{"formula": "trigonal Fe3B7O13I boracite", "xc": "r²SCAN+U", "volume [Å^3/atom]": 9.6, "measured": "Fe3B7O13I (F-43c): volume = 9.52 Å³/atom (diffraction)"}
{"formula": "Ra3CuBeO5", "sg": "#11", "xc": "r2SCAN", "remark": "the magnetic order is undecided", "net magnetization [Bohr magnetons per atom]": 0.10}
{"formula": "LaPdGe", "sg": "C2/m", "xc": "r2SCAN", "net magnetization [Bohr magnetons per atom]": 0.00}
{"formula": "Zr3Nb2BeGe3", "sg": "#193", "xc": "r2SCAN", "volume [Å^3/atom]": 17.1}
{"formula": "Li2BeH4 (lithium tetrahydroberyllate)", "sg": "#122", "xc": "r2SCAN", "volume [Å^3/atom]": 8.6, "measured": "Li2BeH4 (P21/c): volume = 8.76 Å³/atom (293 K, diffraction)"}
{"formula": "WFeSi", "sg": "Pnma", "case": "no spin", "xc": "r2SCAN", "volume [Å^3/atom]": 12.4}
{"formula": "Ra2LaOsO6", "sg": "#7", "xc": "r2SCAN", "net magnetization [Bohr magnetons per atom]": 0.00}
{"formula": "SrGeTeO6", "sg": "P312", "xc": "HSE06", "enthalpy of formation [eV per atom]": -1.84}